Simulation summary

Hf2CO2 in P-3m1 | r2SCAN meta-GGA | calculated band gap: 1.08 eV
LaAlN2 in P21/c | HSEsol | calculated band gap: 3.55 eV
Ba3MgTe2S3 in P6_3/m | HSE06 hybrid DFT | calculated band gap: 0.69 eV
V7SbO20 in P4/n | HSE06 hybrid DFT | calculated band gap: 2.25 eV
BaSn5S6 in Pmn2_1 | HSE06 hybrid DFT | calculated band gap: 1.59 eV
BaMgTaN3 in Cmcm | DD-r²SCANH with spin-orbit coupling | calculated band gap: 2.98 eV
Sr2GaNbO6 in Fm-3m | PBE0 | calculated band gap: 5.72 eV; vs experiment: Sr2GaNbO6 (I4/m): band gap 3.8 eV (powder, diffuse reflectance)
NbSe2I2 in C2/m | HSE06 hybrid DFT | calculated band gap: 1.80 eV
CdSn3GeTe2Se3 in P3m1 | r²SCANh | calculated band gap: 1.18 eV
Si10C9 in C222 | HSE06 hybrid DFT | calculated band gap: 1.62 eV
Ag2Cu4Ta2TeSe7 in Cm | HSE06 hybrid DFT | calculated band gap: 2.15 eV
La3Ag3Bi4 in I-43d | HSE06 hybrid DFT | calculated band gap: 0.76 eV
Cs2SrCdBiAs in Pmc21 | PBE0 | calculated band gap: 1.23 eV
Au3TaSe4 in P-43m | r²SCAN+rVV10 | calculated band gap: 0.66 eV
Hf2AlSi2 in Immm | r2SCAN meta-GGA | calculated band gap: 0.00 eV
dipotassium triselenide (K2Se3) in Aea2 | DD-r²SCANH with spin-orbit coupling | calculated band gap: 2.03 eV
NH4In8(PH4)I10 in P1 | DD-RSH-CAM with spin-orbit coupling | calculated band gap: 2.16 eV
NH4K6Na4Tl4Be6AlF30 in Cm | HSE06 hybrid DFT | calculated band gap: 6.44 eV
Na6Cu3Ti2GeO12 in Pc | r²SCAN+U | calculated band gap: 1.62 eV
B8AsP in R3m | r²SCAN+rVV10 | calculated band gap: 1.87 eV
NiIrSi in Pnma | r2SCAN meta-GGA | calculated band gap: 0.00 eV
LiGaGe2As4 in I-42m | HSE06 hybrid DFT | calculated band gap: 0.47 eV
yttrium orthoborate (YBO3) in R-3c | HSE06 hybrid DFT | calculated band gap: 7.04 eV
BeS2 in Pa-3 | r2SCAN meta-GGA | calculated band gap: 1.87 eV
tetragonal chromium monoboride | r2SCAN meta-GGA | calculated band gap: 0.00 eV; vs experiment: CrB (orthorhombic, Bf type, Cmcm): band gap 0 eV (metallic, no gap)
Be3SiO5 in P-1 | HSE06 hybrid DFT | calculated band gap: 7.60 eV
W3Mn in Fm-3m | HSE06 hybrid DFT | calculated band gap: 0.00 eV
PtB in P-3m1 | r2SCAN meta-GGA | calculated band gap: 0.00 eV
TlBiO2 in Cm | rev-vdW-DF2 | calculated band gap: 0.52 eV
K3InP2 in Ibam | DD-r²SCANH with spin-orbit coupling | calculated band gap: 2.10 eV
Cu2Hg3Ga2S2Cl6 in C2/c | HSEsol | calculated band gap: 2.53 eV
K2SrV4O12 in P4/nbm | DD-r²SCANH with spin-orbit coupling | calculated band gap: 6.32 eV